DFT results

PET-MAD-S 1.6 (machine-learned potential) run on Rb2AgSbCl6 (Fm-3m), -2.4% biaxial strain in the (111) plane finished: strain energy = 3.720 meV/atom, mean in-plane stress σ∥ (positive = tensile) = -0.839 GPa
DFT (LDA) run on trigonal Nb2Se3Te (P3m1) (remark: doubtful) finished: average DOS within approximately ±0.4 eV of the Fermi level = 0.778 states/eV per atom
r²SCAN+rVV10 run on Cu2NiAl (Fm-3m) finished: volume per atom = 11.6 Å³/atom
DFT (LDA) run on trigonal In3GaTe4 (P3m1), +1% biaxial strain in the (0001) plane finished: strain energy = 1.415 meV/atom, mean in-plane stress σ∥ (positive = tensile) = 0.616 GPa
GFN1-xTB (tight binding) run on V4CN3 (Pm-3m), -3.6% uniaxial strain along [001], other dimensions held finished: strain energy = 9.645 meV/atom, uniaxial tensile stress (negative in compression) = -13.42 GPa
DFT-PBE run on monoclinic Cs2SiS4 (C2/m) finished: calculated band gap Eg = 2.55 eV
DFT (LDA) run on trigonal YScGaN3 (P3m1) (remark: doubtful: it includes the strain energy of another functional's geometry) finished: ΔHf = -1.50 eV per atom
WC run on Ni2AsBr (P-4m2), +3.6% uniaxial strain along [100], other dimensions held finished: strain energy = 7.229 meV/atom, uniaxial tensile stress (negative in compression) = 3.606 GPa
revTPSS run on trigonal Sc2Ge2Se5 (P-3m1) finished: orientationally averaged effective hole mass (harmonic average) = 0.543 m0
DFT-PBE run on rhombohedral Ga7N2As5 (R3m) finished: mass density = 5.216 g/cm³, nearest-neighbor distance averaged over all atoms = 2.267 Å, a = 3.852 Å, length of lattice vector c = 66.18 Å, ⟨d⟩ from the N site to its 4 NNs = 2.201 Å
DFT-PBE run on orthorhombic FePtCoNi (Pmmm) finished: net spin moment = 1.41 μ_B/atom [expt.: FePtCoNi (alloy, Fm-3m): saturation moment per atom 1.452 μB (50 K, isothermal magnetization)]
GW (G0W0 from PBE) run on InGaAl2N4 (P3m1), +2% biaxial strain in the (0001) plane finished: calculated band gap Eg = 2.16 eV